Calculated properties

compound & space group & case & experiment & theory & result \\
\hline
K2CoP2 & Cmcm & j: 0.44, double counting: fixed, kelvin: 600 & - & PBEsol+DMFT at 600 K with J = 0.44 eV and a fixed double counting & minimum of the magnetic-ion character at the VBM and at the CBM (DMFT, 0 if gapless or if the gap is set by a wide band) 0.0 % \\
GaO & P6_3/mmc & - & - & HSE & calculated bandgap 2.28 eV \\
KDA (KH2AsO4) & I-42d & - & formation enthalpy -1180.7 kJ/mol (298 K) & HSE & formation energy -1.40 eV per atom \\
NaAu3Se2 & P-3m1 & - & - & HSE & volume 28.2 Å³ per atom \\
Tl2Cd3Se4 & P4_2/mcm & - & - & r2SCAN+rVV10 & volume 28.3 Å³ per atom \\
TlI & I4/m & - & TlI (Pm-3m): volume 36.99 Å³/atom (diffraction) & r²SCAN & volume 55.4 Å³ per atom \\
ScTaO4 & Pnc2 & - & - & r²SCAN & formation energy -3.46 eV per atom \\
Mg2TiO4 & Pbam & - & Mg2TiO4 (Fd-3m): formation enthalpy -2164 kJ/mol (298 K) & r²SCAN & formation energy -3.10 eV per atom \\
KTlBr2 & Amm2 & - & - & r2SCAN+rVV10 & D_calc 5.12 g/cm³; energy above the convex hull of competing phases 22 meV/atom; atomisation energy per atom 3.00 eV per atom \\
NaLiSi2 & C2/c & - & - & r²SCAN & formation energy -0.11 eV per atom \\
ZnBeSe2 & I-42d & - & - & HSEsol & total magnetic moment per atom 0.00 μB per atom \\
HfFe2P & I4/mmm & - & - & r²SCAN & largest atom-resolved magnetic moment 1.28 Bohr magnetons; J_s 0.00 T; absolute DOS spin polarization at E_F 0.0 %; ferromagnetic stabilization energy relative to the lowest competing magnetic order -75 meV per magnetic atom \\